DFT (PBEsol) gives Al₅P₄As (space group Imm2, #44) (remark: without LO-TO splitting) a top zone-centre optical mode of 443 cm^-1.

PET-MAD-S 1.6 (machine-learned potential) gives RaPbTeO₆ (space group P312, #149) (remark: without LO-TO splitting) a top zone-centre optical mode of 637 cm^-1.

MACE-MPA-0 (machine-learned potential) predicts that NbB₃ (space group R-3m, #166) (remark: without LO-TO splitting) has a top zone-centre optical mode of 770 cm^-1.

rVV10 predicts that WReS₃Te (space group P3m1, #156) (remark: without LO-TO splitting) has a top zone-centre optical mode of 405 cm^-1.

DFT (r2SCAN) predicts that Al6As5Sb (space group P-4m2) (at 3 GPa) (remark: without LO-TO splitting) has a top zone-centre optical mode of 401 cm^-1.

DFT (PBEsol) predicts that AgGe2SiP4 (space group Fmm2) (remark: without LO-TO splitting) has a top zone-centre optical mode of 471 cm^-1.

DFT (PBEsol) gives Rb₂NaAgTiSe₄ (space group C222, #21) (under 8 GPa pressure) (remark: without LO-TO splitting) a top zone-centre optical mode of 373 cm^-1.

DFT (PBEsol) gives ScAlN₂ (space group P4/nmm, #129) (remark: without LO-TO splitting) a top zone-centre optical mode of 772 cm^-1.

vdW-DF-cx predicts that LaSc₂Ga₃ (space group P4/mmm, #123) (biaxially strained by +1.6% in the (001) plane) (remark: without LO-TO splitting) has a top zone-centre optical mode of 229 cm^-1.

DFT (PBEsol) gives CuNi₂InSb (space group P3m1, #156) (remark: without LO-TO splitting) a top zone-centre optical mode of 270 cm^-1.

DFT (PBEsol) gives K2NiF4-type Sr₂TiO₄ (remark: without LO-TO splitting) a top zone-centre optical mode of 557 cm^-1. In the lab, it shows a highest zone-centre phonon of 578 cm⁻¹ (powder, Raman).

DFT (r2SCAN) gives La₃AlS (space group Pm-3m, #221) (remark: without LO-TO splitting) a top zone-centre optical mode of 360 cm^-1.

PET-MAD-S 1.6+D3(BJ) (machine-learned potential) predicts that In3Al2P5 (space group Imm2) (remark: without LO-TO splitting) has a top zone-centre optical mode of 431 cm^-1.

DFT (PBEsol) gives Cr₇Ge (space group Pm-3, #200) (biaxially strained by +0.5% in the (001) plane) (remark: without LO-TO splitting) a top zone-centre optical mode of 326 cm^-1.

DFT (r2SCAN) predicts that RbBaAgVSe4 (space group I-4) (remark: without LO-TO splitting) has a top zone-centre optical mode of 321 cm^-1.

DFT (PBEsol) predicts that MgCd₂Zn₄O₇ (space group Cm, #8) (under biaxial strain of +1% in the (001) plane, other dimensions fixed) (remark: without LO-TO splitting) has a top zone-centre optical mode of 518 cm^-1.